compound	symmetry	system	measured	theory	result
La3Ni3Zn	Cmcm	-	-	r²SCAN	mass per unit volume 7.43 g/cc; energy relative to the most stable decomposition products 0 meV/atom; cohesive energy 4.19 eV/atom; total DOS at the Fermi energy 0.74 per eV per atom
Lu2Mn2O7	Fd-3m	-	-	r2SCAN+U with the gap of HSE06, with independent particles	193 nm k value of the film 1.15; real part of the film's complex refractive index at 193 nm 1.76
YB12	Fm-3m	-	-	anisotropic Eliashberg theory in r2SCAN	r2SCAN superconducting critical temperature from the anisotropic Eliashberg equations with any spin–orbit coupling (SOC) correction applied 0.0 K
TlSnSe3	P-1	-	-	phonons at Γ and the response to a field (r2SCAN+rVV10)	AMSET input static dielectric constant ε0 21.0; ħω_po 12 meV
PbNb6Te8	P-3	-	-	r²SCAN	calculated bandgap 0.00 eV
niobium monosulfide (NbS)	P-6m2	-	-	r²SCAN	lowest principal plasma energy 5.50 eV; median-to-maximum ratio of the plasma frequencies along the three principal axes 0.77; α_sol (flat surface) 43 %; daylight transmittance at a film thickness of 10 nm 34 %; plasmonic quality factor −ε1/ε2 at 633 nm 0.00; 633 nm reflectivity 31 %
Na4Sc3InSi8O24	P2	-	-	r²SCAN	net magnetic moment μ 0.00 μ_B/atom
Cd2SnSiP4	I-4	carriers: electrons	-	HSE06	minimum eigenvalue of the electron effective mass tensor at the HSE06 level 0.14 m_e; largest principal electron effective mass (HSE06) 0.21 m_e; assured electron density-of-states effective mass (HSE06) 0.15 m_e; n-type Fermi surface complexity factor Nv*K* from HSE06 0.9; assured electron complexity factor (HSE06) 0.9; minimum same-k energy spacing from the lowest conduction band to the next near the conduction band minimum in HSE06 0.22 eV
Nd2Mn3Sb4S12	P-1	gap: HSE06, wavelength: 248, period: 100, width: 30, height: 200	-	Meep, on r2SCAN with the gap of HSE06	extinction ratio of the wire-grid polariser at a wavelength of 248 nm 53.2 dB; pass-axis transmittance of the wire grid at 248 nm 30 %
La2ZrO5	Pnma	(101) surface	-	r²SCAN	surface formation energy 0.88 J m-2
Li2ZnSiTe4	I-42m	-	-	HSE06	calculated minimum direct band gap 1.84 eV; calculated energy gap including spin-orbit interaction 1.59 eV; mass per unit volume 4.44 g/cc; energy relative to the most stable decomposition products 24 meV/atom
Be2PbSiAs4	I-4	-	-	HSE06	calculated minimum direct band gap 1.03 eV
Cd8Se7S	F-43m	-	-	a calculation of effective masses (r2SCAN on HSE06's structure, without spin-orbit coupling)	splitting between the top two valence bands at the VBM 0.00 eV
Li3MoO4	I-42m	-	-	r²SCAN	modulus of rigidity (G) 70 GPa; modulus of elasticity 171 GPa
gahnite (zinc aluminate)	-	-	refractive index 1.805 (at 589 nm)	r2SCAN0, of the electrons alone, at long wavelengths	double refraction 0.000; refractive index 1.739
Pr2Rh2Cu	Cmce	-	-	PBEsol	mean atomic volume 20.3 A^3/atom
cadmium metagermanate ilmenite	-	-	-	r²SCAN	highest principal lattice thermal conductivity (LTC) at room temperature from an r2SCAN phonon BTE calculation 9.61 W/mK; κL(isotopically pure)/κL(natural) − 1 (r2SCAN, 300 K) 1.67 %
hafnium carbodiimide (Hf(CN2)2)	Pbcn	-	-	HSE06	lattice thermal conductivity along the most conductive direction at room temperature from the Boltzmann transport equation with HSE06 2.88 W/mK; relative increase in HSE06 κph at room temperature with all elements monoisotopic 0.56 %
MnTa4S8	P6_3/mmc	-	-	r2SCAN+rVV10	mass per unit volume 7.24 g/cc; energy relative to the most stable decomposition products -12 meV/atom; cohesive energy 6.01 eV/atom; total DOS at the Fermi energy 0.35 per eV per atom
Mo2O3	C2/m	-	-	r²SCAN	incompressibility 203 GPa
CsTlO2	P6_3/mmc	-	-	r2SCANh, of the electrons alone, at long wavelengths	double refraction 0.237; refractive index 2.195
ScHf3	Cmcm	(221) surface	-	r²SCAN	work function φ 3.73 eV
HfSnO4	Cmmm	-	-	HSE06	calculated minimum direct band gap 4.17 eV; calculated energy gap including spin-orbit interaction 4.18 eV
Ti2WB2	P4/mbm	(111) surface	-	r²SCAN	surface formation energy 3.27 J m-2
MgCdSn2P4	I-4	temperature: 300	-	Boltzmann equation in r2SCAN+rVV10	average lattice thermal conductivity at room temperature from the Boltzmann transport equation with r2SCAN 14.51 W/mK; lowest principal lattice thermal conductivity at room temperature from the phonon Boltzmann equation with r2SCAN force constants 14.50 W/mK; anisotropy factor κ_lat(max)/κ_lat(min) at room temperature from the BTE with the r2SCAN meta-GGA 1.00; mean ratio of phonon line width to phonon frequency at room temperature (DFT-BTE, r2SCAN) 0.60 %; relative coherence contribution to the lattice thermal conductivity at room temperature (BTE, r2SCAN) 0.00 %
Hf6NiSn2	P-62m	(10-10) surface, spin polarization neglected	-	r²SCAN	work function φ 4.15 eV
Ta2AlC MAX phase	-	-	-	r²SCAN	mean atomic volume 14.3 A^3/atom
Hf2GeC	P6_3/mmc	-	-	Ziman's formula (on r2SCAN's electron-phonon coupling, with PBEsol's spin-orbit correction)	d ln ρe-ph/dT at room temperature (r2SCAN, SOC-corrected where applicable) 0.363 % per K
alpha-Na2PtO3	-	-	volume 11.23 Å³/atom (diffraction)	r²SCAN	mean atomic volume 11.2 A^3/atom
CaIn2P2	P63/mmc	-	-	r²SCAN	highest principal lattice thermal conductivity (LTC) at room temperature from an r2SCAN phonon BTE calculation 6.31 W/mK
NaMgH3	Pnma	start: r²SCAN	-	G₀W₀@r2SCAN	smallest direct energy gap from single-shot GW with r²SCAN orbitals and eigenvalues 6.22 eV; G₀W₀/r²SCAN gap difference Eg(direct) − Eg(fundamental) 0.00 eV
RaIn2P2	P6_3/mmc	-	-	HSE06	calculated minimum direct band gap 0.52 eV